DFT results

crystal & space group & system & functional & remark & heat of formation [eV/atom] & experiment \\
\hline
Hf4Ti2SiGeO16 & P-4m2 & - & DFT-PBEsol & - & -3.09 & - \\
orthorhombic ScInAlN3 & Imm2 & - & PET-OMat-S+D3(BJ) (machine-learned potential) & - & -1.01 & - \\
orthorhombic GeBi2SeTe3 & Imm2 & - & PET-OMAD-S (machine-learned potential) & - & -0.09 & - \\
NbSnSe4 & - & two-dimensional (2D) nanosheet & WC & doubtful: it includes the strain energy of another functional's geometry & -0.52 & - \\
rhombohedral TiB12C2 & R-3m & - & optB86b-vdW & doubtful: it includes the strain energy of another functional's geometry & -0.06 & - \\
monoclinic LiAsBr4 & C2/m & - & r²SCAN+D3(BJ) & doubtful: it includes the strain energy of another functional's geometry & -1.06 & - \\
Ga5InN6 & P4/mmm & - & PET-MAD-S 1.6 (machine-learned potential) & - & -0.11 & - \\
PtMoTe4 & P2/m & - & optB88-vdW & - & -0.08 & - \\
trigonal In4Se3S & P3m1 & - & r²SCAN+D3(BJ) & doubtful: it includes the strain energy of another functional's geometry & -0.69 & - \\
orthorhombic Ba3HfZr2O9 & Cmmm & - & DFT-PBE & - & -3.34 & - \\
rhombohedral CuIn & R-3m & - & DFT (r2SCAN) & - & 0.17 & - \\
orthorhombic GeHf3O8 & Pmmm & - & rSCAN & doubtful: it includes the strain energy of another functional's geometry & -3.22 & - \\
hexagonal NbRuB & P-62m & - & DFT-PBEsol & - & -0.57 & - \\
monoclinic WMo2N3 & C2/m & - & DFT (LDA) & doubtful: it includes the strain energy of another functional's geometry & -0.97 & - \\
tetragonal Cs2Pb2Cl3Br3 & P-4m2 & - & PET-MAD-S 1.6 (machine-learned potential) & - & -1.69 & - \\
Cd3CSe & Pmmm & - & RPBE & - & 0.44 & - \\
tetragonal Cu2HgPbTe4 & I-42m & - & revPBE+D3(BJ) & doubtful: it includes the strain energy of another functional's geometry & 0.05 & - \\
orthorhombic WTi3O8 & Cmmm & - & DFT-PBE & - & -2.73 & - \\
cubic La3Pt3Sb4 & I-43d & - & DFT-PBEsol & - & -1.09 & - \\
4H-carborundum & P6_3mc & - & MACE-MPA-0 (machine-learned potential) & - & -0.28 & formation enthalpy -66.6 kJ/mol (4H) \\
Co4PtGe & P-6m2 & - & DFT-PBEsol & - & 0.01 & - \\
tetragonal WMoO6 & P4mm & - & DFT (LDA) & - & -2.40 & - \\
orthorhombic strontium tin oxide & Cmcm & - & PBEsol+D3(BJ) & - & -2.39 & - \\
2H-TaS2 & P63/mmc & - & PBE+D3(BJ) & - & -1.17 & formation enthalpy -354 kJ/mol (powder, Kubaschewski's thermochemical tables) \\
orthorhombic HfW2Si6 & C222 & - & DFT-PBEsol & - & -0.44 & - \\
S2MoO9 & P-3m1 & - & SCAN & doubtful: it includes the strain energy of another functional's geometry & -0.79 & - \\
monoclinic TaW2Mo3 & Pm & - & DFT-PBE & doubtful: it includes the strain energy of another functional's geometry & -0.05 & - \\
monoclinic TiTa2Ge2Si4 & C2 & - & MACE-MPA-0 (machine-learned potential) & - & -0.41 & - \\
tetragonal strontium metaplumbate & I4/mcm & - & LAK & - & -1.97 & SrPbO3 (Pnma): formation enthalpy -949.4 kJ/mol (powder, 298.15 K, isoperibol solution calorimetry in 6M HCl) \\
monoclinic FeCo2PtB4 & Pm & - & PET-OMat-S (machine-learned potential) & - & -0.23 & - \\
tetragonal GeBi2Se2Te2 & I-4m2 & - & DFT-PBEsol & - & -0.12 & - \\
hexagonal Mo3ReS8 & P-6m2 & - & r²SCAN+D3(BJ) & - & -0.89 & - \\